cubic perovskite BaRuO₃; DFT-r2SCAN; density: 7.35 g/cm³; energy above competing phases: 28 meV/atom; cohesive energy: 5.39 eV/atom
LaNi₂SbO₆ in C2/m, monoclinic; r²SCAN+rVV10; density: 5.91 g/cm³; energy above competing phases: 61 meV/atom; cohesive energy: 5.40 eV/atom
Be₂MnI₆ in Ibam, orthorhombic; r²SCAN+U+rVV10; density: 4.22 g/cm³; energy above competing phases: 43 meV/atom
LaIr₃B in Pm-3m, cubic; DFT-PBE; density: 15.10 g/cm³; energy above competing phases: 149 meV/atom; cohesive energy: 6.97 eV/atom; states at Fermi level: 0.59 per eV per atom
zinc-blende MgS; DFT-r2SCAN; density: 2.06 g/cm³; energy above competing phases: 31 meV/atom; cohesive energy: 3.98 eV/atom [experiment: MgS (Fm-3m): cohesive energy 4.04 eV per atom (with the zero-point energy taken out); MgS (cubic, Fm-3m): density 2.68 g/cm³ (298 K)]
Fe₃NiAs₄ in P2₁/m, monoclinic; DFT-r2SCAN; density: 7.74 g/cm³; energy above competing phases: 38 meV/atom; cohesive energy: 3.89 eV/atom; states at Fermi level: 0.28 per eV per atom
TiFeCoSn in R-3m, rhombohedral; DFT-r2SCAN; density: 8.31 g/cm³; energy above competing phases: 54 meV/atom; cohesive energy: 4.58 eV/atom; states at Fermi level: 0.32 per eV per atom
CeNi₃Al₆ in P6/mmm, hexagonal; DFT-r2SCAN; density: 5.26 g/cm³; energy above competing phases: 172 meV/atom; cohesive energy: 4.41 eV/atom; states at Fermi level: 0.44 per eV per atom